Q: What does HSE06 give for Ta5Al (space group C2/m)?
A: The DOS within ~0.2 eV of E_F is 0.555 states/eV per atom, the Hill-averaged shear modulus G_H is 71.89 GPa, the polycrystalline Young's modulus (Hill) is 191.4 GPa, the Poisson's ratio (Voigt–Reuss–Hill average) is 0.331, the longitudinal wave speed c_L in a polycrystal is 4.439 km/s and the v_t (polycrystal) is 2.229 km/s.

Task: estimate the r2SCAN+rVV10 result for CuFeBr2I2 (space group P1) (+2% equibiaxial strain in (001)).
Answer: computed bandgap energy 0.85 eV

Q: What does LDA give for Co2Ag3Al3 (space group P4/mmm)?
A: The computed bandgap energy is 0.00 eV.

Task: estimate the HSE06 result for Na3TaSe4 (space group I-42m) (on the lattice of Na3TaS4).
Answer: computed bandgap energy 3.18 eV

Task: estimate the PBEsol result for Ca3AsClBr2 (space group P4/mmm).
Answer: average electron effective mass 0.38 mₑ

Task: estimate the HSE06 result for Hf3Zr2MnGaSb2 (space group Amm2) (spins ferromagnetic).
Answer: computed bandgap energy 0.00 eV

Task: estimate the PBEsol result for γ-Ge3N4 (space group Fd-3m) (-2.4% biaxial strain in the (110) plane).
Answer: average electron effective mass 0.35 mₑ

Q: What does SCAN+rVV10 give for phosphorus (P) (space group Pm-3m)?
A: The DOS within ~0.2 eV of E_F is 0.293 states/eV per atom and the mean magnitude of the group velocity on the Fermi surface is 16.48 10⁵ m/s.

Task: estimate the HSE06 result for MgHg3Se4 (space group Pc) (uniaxial strain ∥ [001]: -1%).
Answer: computed bandgap energy 0.61 eV

Task: estimate the PET-OMAD-S (machine-learned potential) result for Li2CdGeSe2Te2 (space group Fmm2).
Answer: lowest ω_opt(Γ) (< 0 if imaginary) 39.36 cm^-1

Q: What does HSE06 give for Nb2Ta3Mo4 (space group P-3m1)?
A: The DOS within ~0.2 eV of E_F is 0.676 states/eV per atom.

Task: estimate the HSE06 result for CaZrSO6 (space group P312).
Answer: average electron effective mass 0.60 mₑ

Q: What does revTPSS give for Sr2LaTaO6 (space group C2/m) (-2% equibiaxial strain in (001))?
A: The computed bandgap energy is 3.64 eV.

Q: What does PBEsol give for L10 PdFe (space group P4/mmm) (remark: not the ground state)?
A: The crystal density is 10.26 g/cc, the average nearest-neighbor distance is 2.632 Å, the a-axis lattice constant is 2.680 Å, the lattice constant c is 3.654 Å and the ⟨d⟩ from the Pd site to its 12 NNs is 2.648 Å.
As measured, it has a = 2.73, c = 3.73 Å (L1_0, small primitive tetragonal cell).

Q: What does HSEsol give for Sr2Cu2Al (space group R-3m)?
A: The DOS within ~0.2 eV of E_F is 0.506 states/eV per atom.

Task: estimate the MACE-MPA-0 (machine-learned potential) result for CZTS (Cu2ZnSnS4) (space group I-4) (under 4 GPa).
Answer: atomic volume 19.3 A^3/atom
In experiments on Cu2ZnSnS4 (I-4) at ambient pressure, the volume is 20.02 Å³/atom (293 K, diffraction).

Q: What does LDA give for In2Al4P3Sb3 (space group P3m1)?
A: The computed bandgap energy is 0.00 eV.

Task: estimate the PBEsol+DMFT result for CuGa2S4 (space group P-3m1).
Answer: largest long-lived d-shell local moment in the paramagnetic state 0.079 μB, max. d-shell μ_inst 0.528 μB and mass enhancement m*/m 1.060

Q: What does GAM give for Mg2Hg2S3Se (space group Cmm2)?
A: The compression modulus is 45 GPa.

Q: What does r2SCAN give for Ba6MgAu (space group I4/mmm)?
A: The atomic volume is 50.4 A^3/atom.

Task: estimate the PBEsol result for L12 Fe3Ge (uniaxial strain ∥ [001]: +2%).
Answer: atomic volume 11.6 A^3/atom
As measured, unstrained Fe3Ge (P63/mmc) has a volume of 12.21 Å³/atom (diffraction).

Task: estimate the WC result for Sr5Pt2Sn (space group I4/mcm).
Answer: DOS within ~0.4 eV of E_F 0.521 states/eV per atom

Q: What does HSE06+D3 give for krypton (Kr) (space group P63/mmc) (under 8 GPa)?
A: The computed minimum direct energy gap is 9.307 eV and the harmonic average of the effective mass of holes over crystal directions is 1.058 mₑ.
Experiment gives Kr (solid, Fm-3m) at ambient pressure a band gap of 11.6 eV (single crystal).

Q: What does r2SCAN give for SnB2TiO6 (space group R-3)?
A: The harmonic average of the effective mass of holes over crystal directions is 1.101 mₑ.